Calculated properties

HSE06+D3(BJ) predicts that AgO4I [I-42m] has a theoretical band gap Eg of 1.7 eV. When AgO4I (I41/a) is measured, the band gap is 1.69 eV (direct).

LDA gives hcp hafnium [P6_3/mmc] (remark: doubtful) an average vF of 3.499 10⁵ m/s.

PET-OMat-S (machine-learned potential) gives NiO [R-3m] a V/N of 9 Å^3/atom. Experimentally, NiO (Fm-3m) has a volume of 9.11 Å³/atom (diffraction).

GGA-PBE gives Tm3Mn4Cd4 [Immm] a V/N of 21 Å^3/atom.

PET-MAD-S 1.6 (machine-learned potential) predicts that Ga5AlN6 [P3m1] has a V/N of 11 Å^3/atom.

PBE+D3(BJ) gives W2S3Se [P3m1] (+2.4% (0001) biaxial strain) an a-axis length of 3.261 Å, a unit cell dimension c of 12.20 Å, a mass per unit volume of 8.026 g/cm3, an average nearest-neighbor distance ⟨dNN⟩ of 2.446 Å, a shortest Se–X distance (X in the first shell) of 2.540 Å and a distance from selenium to the furthest atom in its first coordination sphere of 2.540 Å.

GGA-PBEsol predicts that anatase-type zirconia has an E − E(Pca21) of 34.80 meV atom⁻¹.

r²SCAN predicts that LaMnGa2 [P4/mmm] (+2.4% (001) biaxial strain, out-of-plane dimension fixed) has a DOS near EF (about ±0.2 eV) of 0.493 states/eV per atom, an average vF of 4.251 10⁵ m/s, a spin polarization ratio near the Fermi energy of -15.46 % and a largest local magnetic moment (spin contribution) of 3.826 μ_B.

GGA-PBE gives CuAl3 [I4/mmm] a ρλ perpendicular to the c-axis of 6.034 10⁻¹⁶ Ω m² and a ρ0 × λ (∥ c) of 6.898 10⁻¹⁶ Ω m².

GGA-PBE predicts that In3AlO6 [Cm] has an effective mass of electrons of 0.19 mₑ.

LDA predicts that a two-dimensional crystal of cupric oxide (constrained to the SnO lattice) has a DOS near EF (about ±0.4 eV) of 0.434 states/eV per atom.

LDA predicts that CdI2-type hafnium disulfide (+3% (0001) biaxial strain, out-of-plane dimension fixed) has a total energy per atom referenced to zero strain of 19.77 meV atom⁻¹ and a ⟨σ∥⟩ (tension positive) of 4.817 GPa.

MACE-MPA-0 (machine-learned potential) predicts that ScCu2InO4 [C2/m] has a V/N of 14 Å^3/atom.

SevenNet-0 (machine-learned potential) gives Sr2ZrSnO6 [C2/m] a V/N of 14 Å^3/atom.

GGA-PBEsol predicts that Al2PAs [Pmn2_1] (-0.8% (001) biaxial strain) has a static εr of 11.

rev-vdW-DF2 gives hafnium disilicide [P6/mmm] a ΔHf of -0.1 eV/atom.

r²SCAN gives PtPd4 [R-3m] (+1% uniaxial strain along [0001]) a DOS near EF (about ±0.2 eV) of 1.855 states/eV per atom.

LAK predicts that MoNbN2 [P4/mmm] (remark: doubtful) has an average vF of 5.509 10⁵ m/s.

PET-MAD-S 1.6 (machine-learned potential) predicts that CsHg4As3 [P4/mmm] (constrained to the CsCd4As3 lattice) (remark: without LO-TO splitting) has a maximum zone-center phonon frequency (no LO-TO splitting) of 149 cm^-1.

MS2 predicts that PdMn [Pm-3m] (at 10 GPa) has a net spin moment of 2.3 μ_B/atom.

HSE06@PBE gives yttrium orthoaluminate [R-3c] a theoretical band gap Eg of 7.0 eV.

r²SCAN predicts that CaAu5 [F-43m] has a DOS near EF (about ±0.2 eV) of 0.299 states/eV per atom.

MS2 gives LiNiAl2 [Fm-3m] (at 2 GPa) a DOS near EF (about ±0.2 eV) of 0.243 states/eV per atom and an average vF of 9.440 10⁵ m/s.

r²SCAN gives Al2NP [P3m1] (-4.5% (0001) biaxial strain) a total energy per atom referenced to zero strain of 53.33 meV atom⁻¹ and a ⟨σ∥⟩ (tension positive) of -13.14 GPa.